DFT results

PBE gives Gd2PtAl6Si4 (R-3m) a formation enthalpy of -0.53 eV atom⁻¹.
r2SCAN predicts that Mn₂GeO₆ (No. 113) has an average volume per atom of 9.2 Å³ per atom.
r²SCAN+U gives KCr9V6O20 (P-1) an average volume per atom of 10.8 Å³ per atom.
r²SCAN+rVV10 gives calcium superoxide (Ca(O₂)₂) (No. 12) a B0 of 74 GPa.
r²SCAN+U+rVV10 predicts that RbCrCl₃ (No. 14) has a net magnetization of 0.00 μB/atom.
r2SCAN predicts that PtSiSb (No. 198) has a ρ of 9.70 g/cc, a formation energy with respect to competing phases of 134 meV per atom, a cohesive energy (E_coh) of 4.68 eV atom⁻¹ and a density of states at the Fermi level of 0.52 per eV per atom.
r2SCAN predicts that sodium peroxide (Na₂O₂) (No. 70) has a formation enthalpy of -1.08 eV atom⁻¹. In the lab, Na2O2 (P-62m) shows a formation enthalpy of -510.9 kJ/mol (298 K).
r2SCAN predicts that Mn₈Ni₃Zn₅ (No. 221) has a formation enthalpy of -0.17 eV atom⁻¹.
PBE against the same mixture gives Co₂IO₆ (No. 149) (compare: mixture) a PBE decomposition energy Ed (compound minus competing-phase mixture) of 119 meV per atom.
r2SCAN predicts that filled skutterudite NpFe₄P₁₂ has a modulus of rigidity (G) of 146.8 GPa and a Young modulus of 341 GPa.
r²SCAN+U+rVV10 predicts that vanadium(III) bromide (VBr₃) (No. 40) has a transport spin polarization for the optimal current direction of 0.0 %, a maximal altermagnetic spin-splitting energy of 0.00 eV, a mean altermagnetic band splitting of 0.000 eV and an energy gain of the most stable altermagnetic configuration over the lowest non-altermagnetic one of -16.3 meV per magnetic atom.
r2SCAN gives Al2Si2O7 (P-1) a B0 of 154 GPa.
PBEsol+DMFT at 600 K, paramagnetic predicts that SrMnBr₄ (No. 10) has a largest equal-time local moment ⟨m_z²⟩^(1/2) from dynamical mean-field theory (DMFT) of 4.88 μB, a DMFT long-time local moment along one axis in the paramagnetic state, maximum over sites of 4.9 μB and an Eg (DMFT, paramagnetic) of 4.1 eV.
r²SCAN+rVV10 predicts that CsCrBr₂Cl (No. 60) has a net magnetization of 0.00 μB/atom.
GW (G0W0@r²SCAN) gives ullmannite-type IrSbSe (start: r²SCAN) a calculated band gap of 1.73 eV.
r2SCAN gives TiRuAs (Ima2) a max. atomic moment of 0.49 μB, a saturation magnetic polarisation Js of 0.08 T, an absolute DOS spin polarization at EF of 0.0 % and a FM stabilisation energy against the most favourable competing order of 5 meV per magnetic atom.
r²SCAN+U gives CsAgNiF6 (F222) a net magnetization of 0.00 μB/atom.
r²SCAN+rVV10 gives ScZn₃P₃ (No. 160) a net magnetization of 0.00 μB/atom.
r2SCAN predicts that Mn₄Co₃Al (No. 160) has an average volume per atom of 12.2 Å³ per atom.
diffusion Monte Carlo on cohesion (with LDA's fixed nodes, against r²SCAN) predicts that scheelite-type calcium selenate has a cohesive energy correction ΔE_coh from diffusion quantum Monte Carlo of -0.06 eV atom⁻¹.
r²SCAN+rVV10 predicts that Li₃BiHgS₄ (No. 8) has an average volume per atom of 20.6 Å³ per atom.
r²SCAN+U gives Ag₃Ni₂F₇ (No. 38) a calculated band gap of 1.76 eV.
r2SCAN predicts that monoclinic zinc diphosphide has an electronic part of the relative permittivity at the r²SCAN level of 9.10.
r²SCAN+U gives Cd₃Ni₂F₁₂ (No. 146) (remark: the magnetic order is undecided) a net magnetization of 0.12 μB/atom.
PBE gives BaTm₂O₄ (No. 63) an average volume per atom of 15.4 Å³ per atom.
HSE06 gives KYZnO₃ (No. 186) a formation enthalpy of -2.38 eV atom⁻¹.
r2SCAN gives BaSr₂TeO₆ (No. 82) a ρ of 5.78 g/cc and a cohesive energy (E_coh) of 5.03 eV atom⁻¹.
a study of an altermagnet's splitting in HSE06 (with r²SCAN's k-mesh correction) gives manganese(II) orthosilicate (Mn₂SiO₄) (No. 122) (remark: from a coarse k-mesh) an average altermagnetic spin splitting (HSE06) of 0.031 eV.
optB86b-vdW predicts that Ti₂AgGa (No. 139) has a ρ of 7.05 g/cc, a formation energy with respect to competing phases of 98 meV per atom and a density of states at the Fermi level of 1.22 per eV per atom.
r2SCAN predicts that InMoF₆ (No. 74) has a net magnetization of 0.00 μB/atom.
PBE predicts that lanthanum tristannide (LaSn₃) (No. 194) has an average volume per atom of 28.3 Å³ per atom. Measurements on LaSn3 (Pm-3m) find a volume of 27.34 Å³/atom (diffraction).
r2SCAN predicts that FeRuO₃F₂ (No. 9) has an average volume per atom of 10.9 Å³ per atom.